DFT results

Sn₃STe₂ (space group Cm); PBEsol; K_0 43 GPa
SrScAg₅ (space group I4̄m2); r²SCAN+D3(BJ)-ATM; calculated band-gap energy 0.00 eV
ZrTi3Ge2 (space group I4mm); r²SCAN+SOC (remark: doubtful: it includes the strain energy of another functional's geometry); ΔE_f -0.71 eV atom⁻¹
CaPtSiN (space group P4/nmm); TPSS; atomic volume 16.0 Å³ per atom
MgTe (space group R3m); r2SCAN; atomic volume 33.7 Å³ per atom [observed: MgTe (P63mc): volume 32.42 Å³/atom (diffraction)]
Y₂Co₄AlGa₃ (space group Amm2); MACE-MPA-0 (machine-learned potential); ΔE_f -0.42 eV atom⁻¹
HfPdGe (space group F4̄3m); PBEsol; m_e* 0.63 m₀
Ba5Sr3Au4 (space group Cm); SevenNet-l3i5 (machine-learned potential); ΔE_f -0.63 eV atom⁻¹
NaOsF₆ (space group R3̄m); LDA; magnetic moment per atom 0.38 μB/atom
B20 ruthenium monosilicide, -1.5% axial strain in the [001] direction; WC; calculated minimum vertical band gap 0.336 eV [observed: unstrained RuSi (P213): band gap 0.26 eV (electrical transport)]
Cu2Sb-type manganese aluminum germanide, (110) plane strained biaxially by +2%; r2SCAN; a-axis lattice constant 3.885 Å; lattice constant c 6.097 Å; D_calc 5.578 g/cm^3; mean NN distance 2.562 Å; minimum first-shell coordination distance d_min of Al 2.545 Å; maximum first-shell Al–neighbour separation r_max 2.785 Å [observed: unstrained MnAlGe (Cu2Sb type, P4/nmm): a = 3.914, c = 5.933 Å; unstrained MnAlGe (tetragonal, P4/nmm): density 5.65 g/cm³]
Hg₄Zn₃Se₂Te₅ (space group R3m), under biaxial strain of +2.4% in the (112̄0) plane, other dimensions fixed; PBEsol (remark: without LO-TO splitting); top zone-centre optical mode 197 cm-1
Ta₃NbW₂C₃ (space group P3m1); optB86b-vdW; electronic density of states near the Fermi level (within about 0.2 eV) 0.352 states/eV per atom
ZnAlSbTe (space group R3m), +2% uniaxial strain along [1-100], other dimensions held; HSE06; calculated band-gap energy 1.89 eV
gamma-germanium nitride (space group Fd3̄m); PET-OMAD-S (machine-learned potential); atomic volume 9.9 Å³ per atom
In₃Ga₂AlSb₆ (space group P3m1); PET-MAD-S 1.6 (machine-learned potential); K_0 46 GPa